[HSE06, as a correction to r2SCAN+rVV10] molybdenum ditelluride (MoTe2) (#194), (0001) surface: ionization potential from the HSE06 hybrid functional = 4.82 eV, EA (HSE06, most stable surface) = 3.94 eV [expt.: ionisation energy 4.9 eV ((0001) face, photoemission); MoTe2 (P63/mmc): electron affinity 4.14 eV (film, 5.6 nm, UPS valence edge combined with the Tauc gap)]
[HSE06, as a correction to r2SCAN+rVV10] LiGe3SbTe5(11-20) surface (#160) (remark: a learned potential puts a cut that couldn't be used 0.14 J/m² lower): ionization potential from the HSE06 hybrid functional = 4.96 eV, EA (HSE06, most stable surface) = 3.94 eV
[HSE06, as a correction to r2SCAN+rVV10] ZrNbO4F(100) surface (#17): ionization potential from the HSE06 hybrid functional = 9.19 eV, electron affinity (EA) from the HSE06 hybrid functional = 4.50 eV
[HSE06, as a correction to r2SCAN+rVV10] Na3AlP2(010) surface (#72): ionization potential from the HSE06 hybrid functional = 3.09 eV, EA (HSE06, most stable surface) = 0.89 eV
[HSE06, as a correction to r2SCAN] MgAl2GeN4(010) surface (#31), atoms: as cut: ionization potential from the HSE06 hybrid functional = 6.52 eV, electron affinity (EA) from the HSE06 hybrid functional = 1.65 eV
[HSE06, as a correction to r2SCAN+rVV10] La2CdO2Se2(104) surface (#137): ionization potential from the HSE06 hybrid functional = 5.27 eV, EA (HSE06, most stable surface) = 2.17 eV
[HSE06, as a correction to r2SCAN+rVV10] BiInSe3(0001) surface (#160) (remark: from the mean of two unlike faces): ionization potential from the HSE06 hybrid functional = 5.76 eV, EA (HSE06, most stable surface) = 4.68 eV
[HSE06, as a correction to r2SCAN+rVV10] In2SnBr6(11-20) surface (#146): ionization potential from the HSE06 hybrid functional = 6.85 eV, EA (HSE06, most stable surface) = 3.90 eV
[HSE06, as a correction to r2SCAN+rVV10] MgOsO4(010) surface (#65): ionization potential from the HSE06 hybrid functional = 7.63 eV, EA (HSE06, most stable surface) = 5.92 eV
[HSE06, as a correction to r2SCAN+rVV10] NaTbSe2(10-14) surface (#166) (remark: about 1.8 eV less on a face of like energy; 4f levels left out): ionization potential from the HSE06 hybrid functional = 5.49 eV, electron affinity (EA) from the HSE06 hybrid functional = 2.90 eV
[HSE06, as a correction to r2SCAN+rVV10] Sr3CaHf4O12(010) surface (#6) (remark: from the mean of two faces 1.4 eV apart): ionization potential from the HSE06 hybrid functional = 6.08 eV, EA (HSE06, most stable surface) = 0.17 eV
[HSE06, as a correction to r2SCAN+rVV10] AgHg2AlTe4 (I-42m), (001) surface: ionization potential from the HSE06 hybrid functional = 5.28 eV, electron affinity (EA) from the HSE06 hybrid functional = 4.31 eV